Calculated properties

DFT-HSE06 predicts that the Al<sub>2</sub>NP(11-20) surface [P3m1] (film 5.2 angstroms in thickness) has a theoretical min. direct gap of 2.490 eV.
HSE06@PBE gives a 2D sheet of GaInSSe [P6<sub>3</sub>mc] (1-layer slab) a theoretical min. direct gap of 2.190 eV.
DFT-HSE06 gives the GaScMgO<sub>4</sub>(11-20) surface [R3m] (film 6.6 angstroms in thickness) a theoretical min. direct gap of 4.741 eV.
PBE0@PBE predicts that the hexagonal cadmium(II) telluride(10-10) surface (film 4.0 angstroms in thickness) has a theoretical min. direct gap of 3.155 eV. Experiment gives CdTe (P63mc) a band gap of 1.47 eV (film, UV-Vis absorption).
DFT-HSE06 gives the (001) surface of SnGeO4 [P21/c] (10.2 Å film) a theoretical min. direct gap of 2.582 eV.
DFT-PBEsol gives the (010) surface of Al4As3Sb [Cm] (10.3 Å film) a theoretical min. direct gap of 0.872 eV.
HSE06@PBE predicts that the (11-20) surface of K2PtC2 [P-3m1] (12.7 Å film) has a theoretical min. direct gap of 1.139 eV.
HSE06@PBE gives the beta-germanium(IV) nitride(0001) surface (film 7.7 angstroms in thickness) a theoretical min. direct gap of 2.062 eV.
LDA+SOC gives a (100) film of NaHS (about 11 Å thick (on the ordered crystal's own axes)) a theoretical min. direct gap of 2.817 eV.
DFT-r2SCAN gives the (110) surface of TiSnSe4 [Imma] (5.3 Å film) a theoretical min. direct gap of 0.824 eV.
DFT-PBEsol gives the Hg<sub>3</sub>Cd<sub>2</sub>SeTe<sub>4</sub>(1 0 0) surface [Imm2] (film 4.6 angstroms in thickness) a theoretical min. direct gap of 1.480 eV.
HSE06@PBE predicts that the t-zirconium oxide(1 0 0) surface (film 7.2 angstroms in thickness) has a theoretical min. direct gap of 5.437 eV. As measured, ZrO2 (tetragonal, P42/nmc) has a smallest direct gap of 5.87 eV (film, nanostructure, 5 nm layers in Al2O3 nanolaminate, Al2O3 absorption subtracted, optical transmission and reflection).
DFT-PBE predicts that the AlGa<sub>4</sub>As<sub>4</sub>Sb(0 1 0) surface [Cm] (film 8.2 angstroms in thickness) has a theoretical min. direct gap of 0.986 eV.
RPBE gives the SnSi<sub>2</sub>(1 0 0) surface [I4<sub>1</sub>/amd] (H-terminated 6.1 Å slab) a theoretical min. direct gap of 0.984 eV.
DFT-HSE06 predicts that the (110) surface of GeSe2 [I-42d] (8.5 Å film) has a theoretical min. direct gap of 2.441 eV. Experimentally, bulk GeSe2 (P21/c) has a band gap of 2.74 eV (at an unstated temperature).
DFT-r2SCAN predicts that rock salt scandium mononitride has a theoretical min. direct gap of 1.292 eV. In experiments on it, the smallest direct gap is 2.1 eV (rock-salt).
vdW-DF-cx predicts that zinc blende cadmium(II) sulfide [F-43m] has a theoretical min. direct gap of 0.904 eV. Measurements on it find a band gap of 2.42 eV (sphalerite, 298 K).
DFT (LDA) predicts that the ordered InSb<sub>0.5</sub>As<sub>0.5</sub>(0 1 0) surface [Cm] (film 6.7 angstroms in thickness) has a theoretical min. direct gap of 0.504 eV. In experiments on InSb0.5As0.5 (alloy, zinc blende, F-43m), the band gap is 0.11 eV (film, 5 K, magneto-infrared transmission).
LAK gives zinc blende aluminium nitride a theoretical min. direct gap of 5.344 eV. As measured, AlN (F-43m) has a smallest direct gap of 5.93 eV (film, spectroscopic ellipsometry).
DFT-r2SCAN predicts that the (001) surface of diamond-cubic Ge [Fd-3m] (14.4 Å film, hydrogen-capped) has a theoretical min. direct gap of 0.868 eV.
DFT-PBEsol predicts that the ZnHgCdSe<sub>3</sub>(11-20) surface [P3m1] (film 4.3 angstroms in thickness) has a theoretical min. direct gap of 1.851 eV.
DFT (LDA) predicts that the Al<sub>4</sub>GaAs<sub>3</sub>Sb<sub>2</sub>(11-20) surface [R3m] (film 8.4 angstroms in thickness) has a theoretical min. direct gap of 1.255 eV.
rev-vdW-DF2 gives a 2D sheet of ordered In<sub>0.25</sub>Ga<sub>0.75</sub>Se [Cm] (1-layer slab) a theoretical min. direct gap of 1.804 eV.
DFT-PBE gives the ordered In<sub>0.8</sub>Al<sub>0.2</sub>P(1 0 0) surface [Imm2] (film 6.2 angstroms in thickness) a theoretical min. direct gap of 0.940 eV. In experiments on In0.8Al0.2P (P63mc), the band gap is 1.8 eV (nanostructure, 300 K, broad cathodoluminescence peak assigned to the shell).
HSE06@PBE gives the Y<sub>2</sub>OTe<sub>2</sub>(11-20) surface [P-6m2] (film 6.0 angstroms in thickness) a theoretical min. direct gap of 1.654 eV.
HSE06+D3(BJ) gives a 2D sheet of indium(II) telluride [P-6m2] (2 monolayers) a theoretical min. direct gap of 1.684 eV. In experiments on InTe (P63/mmc), the band gap is 1.8 eV (film, 2 layers, scanning tunnelling spectroscopy).
HSE06+D3(BJ) gives the (100) surface of Al5PAs4 [Imm2] (8.0 Å film) a theoretical min. direct gap of 1.905 eV.
PBE0 gives the (11-20) surface of Ga2Al2SbAs3 [R3m] (10.4 Å film) a theoretical min. direct gap of 2.197 eV.
DFT (LDA) gives Mg6SeTe5 [P-3m1] a theoretical min. direct gap of 0.749 eV.
HSEsol predicts that the ordered Sc<sub>0.5</sub>Al<sub>0.5</sub>N(1 1 0) surface [P4/mmm] (film 6.5 angstroms in thickness) has a theoretical min. direct gap of 2.272 eV.
WC predicts that the (0001) surface of SrCd2P2 [P-3m1] (14.6 Å film) has a theoretical min. direct gap of 0.602 eV. In the lab, SrCd2P2 (P-3m1) shows a band gap of 1.29 eV (a direct gap, at 298 K, by photoluminescence, on a powder).
r2SCAN+rVV10 gives the (100) surface of BeCdSn2P4 [I-4] (14.2 Å film) a theoretical min. direct gap of 0.310 eV.